[RPBE] LiAgCl2(1 1 0) surface (P4/mmm), 8.0 Å film: conduction band minimum below the vacuum level = 3.23 eV
[DFT (PBE)] ordered Hf0.5Ti0.5O2(0 0 1) surface (P2_1/c), 7.8 Å film: conduction band minimum below the vacuum level = 3.95 eV
[DFT (PBEsol)] GeSb2Se2Te2(10-11) surface (R-3m), 11.0 Å film: conduction band minimum below the vacuum level = 4.46 eV
[DFT-LDA] WMo2S6, 2D slab: conduction band minimum below the vacuum level = 4.30 eV
[DFT (PBE)] ordered Si0.5Ge0.5(1 0 0) surface (Pnma), 19.6 Å film, hydrogen-capped: conduction band minimum below the vacuum level = 3.90 eV
[DFT (PBE)] InAlN2 (P3m1), (11-20) surface, 5.0 Å film: conduction band minimum below the vacuum level = 4.46 eV
[PBE+D3(BJ)] SnPtS4 (C2/m), sheet, 2 layers: conduction band minimum below the vacuum level = 5.03 eV
[DFT (PBE)] ZnS (R3m), (11-20) surface, 3.8 Å film: conduction band minimum below the vacuum level = 3.26 eV; vs experimental value: ZnS (phase not stated): electron affinity = 3.82 eV (300 K)
[DFT (PBEsol)] ZnSiCS, (11-20)-oriented slab, about 8 Å thick (on the ordered crystal's own axes), with Te for the outermost S: conduction band minimum below the vacuum level = 3.91 eV
[PBE+D3(BJ)] ZnSe, (110)-oriented slab, about 12 Å thick: conduction band minimum below the vacuum level = 3.86 eV
[r2SCAN+rVV10] WSSe, 2D slab, under -1% of biaxial strain in its plane (remark: doubtful): conduction band minimum below the vacuum level = 3.35 eV
[DFT-LDA] Y2Sc3AlN6(0 1 0) surface (C2/m), 9.7 Å film: conduction band minimum below the vacuum level = 2.02 eV
[PBE+rVV10L] WSeTe (P6_3mc), 2D slab, 2 layers (remark: doubtful): conduction band minimum below the vacuum level = 4.50 eV
[DFT (PBEsol)] YLuO3 (P3m1), (11-20) surface, 3.6 Å film: conduction band minimum below the vacuum level = 1.89 eV
[PBE+D3(BJ)] BiSc3SeTe5 (Cm), 2D slab, 2 layers (remark: doubtful): conduction band minimum below the vacuum level = 4.20 eV
[DFT (PBE)] PbTe(1 1 0) surface (Fm-3m), 4.5 Å film: conduction band minimum below the vacuum level = 3.54 eV; vs experimental value: PbTe (Fm-3m): electron affinity = 4.6 eV (photoemission)